| formula | symmetry | system | observed | theory | remark | volume per atom [A^3/atom] |
|---|---|---|---|---|---|---|
| MgSbO2F | #11 | -1% uniaxial strain along [001] | - | rVV10 | - | 13.9 |
| TaPt5 | #12 | - | - | vdW-DF3-opt1 | - | 15.5 |
| Ti3BC3 | #123 | - | - | MS-B86bl | - | 10.0 |
| 1T-PtS2 | #164 | - | volume = 18.26 Å³/atom (diffraction) | r2SCAN+D3(BJ) | - | 18.5 |
| Ga5B3N6As2 | #156 | - | - | HSE | - | 11.8 |
| CaNi2Sn2O7 | #139 | - | - | rigid-ion Morse (force field) | not the ground state | 11.8 |
| Ba2Mg2P2O | I4/mmm | - | - | GGA-PBEsol | - | 21.9 |
| MgZnLa4N4 | Cmmm | - | - | WC | - | 18.3 |
| LaZn2P2 | #139 | - | - | MS-B86bl | - | 18.7 |
| Mg2CaBN3 | #194 | -1.5% biaxial strain in the (0001) plane | - | LAK | - | 14.2 |
| ZnS | #156 | - | ZnS (16-layer polytype, P63mc): volume = 19.78 Å³/atom (diffraction) | GGA-PBEsol | - | 19.2 |
| IrRhCdAl | F-43m | - | - | HSE | - | 14.8 |
| Co2NiSi3P6 | C2 | at 8 GPa | - | HISS | - | 15.1 |
| SnSiGe2 | R3m | +1.5% biaxial strain in the (0001) plane | - | SevenNet-l3i5 (machine-learned potential) | - | 25.7 |
| NiAl | #198 | - | NiAl (Pm-3m): volume = 11.96 Å³/atom (diffraction) | MACE-MPA-0 (machine-learned potential) | - | 12.3 |
| HfIr7 | Fm-3m | - | - | GFN1-xTB (tight binding) | - | 16.3 |
| CdZnO2 | R3m | - | - | PET-OMat-S (machine-learned potential) | - | 14.6 |
| beta-V2N | #162 | - | - | GGA-PBEsol | - | 10.2 |
| TiAgB | #63 | +2.4% biaxial strain in the (100) plane | - | HSE | - | 13.0 |
| SrGa4S7 | #15 | - | - | GGA-PBEsol | - | 24.0 |
| CsHgInCl6 | #149 | - | - | PET-MAD-S 1.6 (machine-learned potential) | - | 34.4 |
| Lu3AuO6 | #2 | - | - | GGA-PBEsol | - | 12.7 |
| Au2AgZn | #123 | at 6 GPa | - | SOGGA | - | 15.3 |
| Ni6SnSb | #187 | - | - | DFT-LDA | - | 12.1 |
| RbKCa2Sb2 | #99 | - | - | TPSSh | - | 40.8 |
| CaAgAs | #139 | - | CaAgAs (P-62m): volume = 21.32 Å³/atom (diffraction) | GGA-PBEsol | - | 21.3 |
| Cd2Al2O5 | #46 | - | - | SevenNet-l3i5 (machine-learned potential) | - | 11.5 |
| Zn2SnSiN4 | #82 | - | - | MACE-MPA-0 (machine-learned potential) | - | 12.2 |
| NiZnAs | #216 | - | - | GGA-PBEsol | - | 14.6 |
| Be2SSe | #115 | +1% biaxial strain in the (100) plane | - | vdW-DF3-opt2 | - | 15.9 |
| InGaAl3N5 | R3m | -1.5% biaxial strain in the (0001) plane | - | PET-OMAD-S (machine-learned potential) | - | 11.3 |
| Al4N3P | Pm | -1.5% biaxial strain in the (001) plane | - | HSE | - | 12.2 |